{"formula": "tetragonal Ni4Zn3Al", "sg": "I4/mmm, no. 139", "case": "at 5 gigapascals", "xc": "HSE03", "remark": "without LO-TO splitting", "top zone-centre optical mode [cm-1]": 340}
{"formula": "tetragonal ordered BeSe0.5Te0.5", "sg": "I-42d, no. 122", "xc": "vdW-DF-cx", "remark": "without LO-TO splitting", "top zone-centre optical mode [cm-1]": 565}
{"formula": "VRh", "sg": "Pm-3m", "case": "on the lattice of VCo", "xc": "HSE06", "remark": "doubtful; without LO-TO splitting", "top zone-centre optical mode [cm-1]": 261}
{"formula": "orthorhombic WSnO4", "xc": "r2SCAN", "remark": "without LO-TO splitting", "top zone-centre optical mode [cm-1]": 975, "experiment": "highest zone-centre phonon 778 cm⁻¹ (powder, micro-Raman spectroscopy)"}
{"formula": "monoclinic Zn2ScPd2", "sg": "C2/m, no. 12", "xc": "PBEsol", "remark": "without LO-TO splitting", "top zone-centre optical mode [cm-1]": 233}
{"formula": "CrCo2Al", "sg": "Fm-3m", "case": "+2% biaxial strain in the (001) plane", "xc": "r2SCAN", "remark": "without LO-TO splitting", "top zone-centre optical mode [cm-1]": 363}
{"formula": "alpha-Bi2SeO5", "sg": "Aem2, no. 39", "case": "-0.8% (100) biaxial strain", "xc": "r2SCAN+D3(BJ)", "remark": "without LO-TO splitting", "top zone-centre optical mode [cm-1]": 821}
{"formula": "In5GaAsPSb4", "sg": "Cm", "case": "-0.5% uniaxial strain along [100]", "xc": "PBEsol", "remark": "without LO-TO splitting", "top zone-centre optical mode [cm-1]": 292}
{"formula": "rhombohedral ordered Rb0.8K0.2H", "sg": "R-3m, no. 166", "case": "-2% (0001) biaxial strain", "xc": "r2SCAN", "remark": "without LO-TO splitting", "top zone-centre optical mode [cm-1]": 781}
{"formula": "rhombohedral Ba2BiI", "sg": "R-3m, no. 166", "xc": "r2SCAN", "remark": "without LO-TO splitting", "top zone-centre optical mode [cm-1]": 103}
{"formula": "La3Zn2Si", "sg": "Cmmm", "xc": "PET-OMat-S (machine-learned potential)", "remark": "without LO-TO splitting", "top zone-centre optical mode [cm-1]": 231}
{"formula": "tetragonal LiSr2AgO4", "sg": "P4/mmm, no. 123", "case": "[001] axis strained uniaxially by +1.5%", "xc": "PBEsol", "remark": "without LO-TO splitting", "top zone-centre optical mode [cm-1]": 585}
{"formula": "rhombohedral TaV2MoO6", "sg": "R3, no. 146", "case": "at 2.5 gigapascals", "xc": "PBEsol", "remark": "doubtful: it relaxed to a cell whose proportions differ from the given one's by over 8%; without LO-TO splitting", "top zone-centre optical mode [cm-1]": 672}
{"formula": "cubic VMnAl2", "sg": "F-43m, no. 216", "xc": "PBEsol", "remark": "without LO-TO splitting", "top zone-centre optical mode [cm-1]": 423}
{"formula": "monoclinic MgCd2SbClI2", "sg": "Pm, no. 6", "xc": "PBEsol", "remark": "without LO-TO splitting", "top zone-centre optical mode [cm-1]": 277}
{"formula": "monoclinic V5Ni", "sg": "P2/m, no. 10", "case": "+1% (001) biaxial strain", "xc": "MEAM (force field)", "remark": "without LO-TO splitting", "top zone-centre optical mode [cm-1]": 310}
{"formula": "hexagonal Zr5Zn", "sg": "P-62m, no. 189", "case": "[1-100]–[11-20] shear strain: +0.75%", "xc": "PBEsol", "remark": "without LO-TO splitting", "top zone-centre optical mode [cm-1]": 190}
{"formula": "L12 Pt3In", "case": "[111] axis strained uniaxially by +2.25%", "xc": "optB88-vdW", "remark": "without LO-TO splitting", "top zone-centre optical mode [cm-1]": 174}
{"formula": "hexagonal NiSn", "sg": "P6_3/mmc, no. 194", "xc": "r2SCAN", "remark": "without LO-TO splitting", "top zone-centre optical mode [cm-1]": 258}
{"formula": "tetragonal Au3PS4", "sg": "I-42m, no. 121", "xc": "PET-OMAD-S (machine-learned potential)", "remark": "without LO-TO splitting", "top zone-centre optical mode [cm-1]": 427}
{"formula": "pyrite-type RuS2", "sg": "Pa-3", "case": "at 6 GPa", "xc": "r2SCAN", "remark": "without LO-TO splitting", "top zone-centre optical mode [cm-1]": 449}
{"formula": "ScZn2", "sg": "P6/mmm", "xc": "r2SCAN", "remark": "without LO-TO splitting", "top zone-centre optical mode [cm-1]": 225}
{"formula": "InGa4Sb5", "sg": "Imm2", "xc": "r2SCAN", "remark": "without LO-TO splitting", "top zone-centre optical mode [cm-1]": 219}
{"formula": "orthorhombic MgZn5O6", "sg": "C222, no. 21", "xc": "r2SCAN", "remark": "without LO-TO splitting", "top zone-centre optical mode [cm-1]": 583}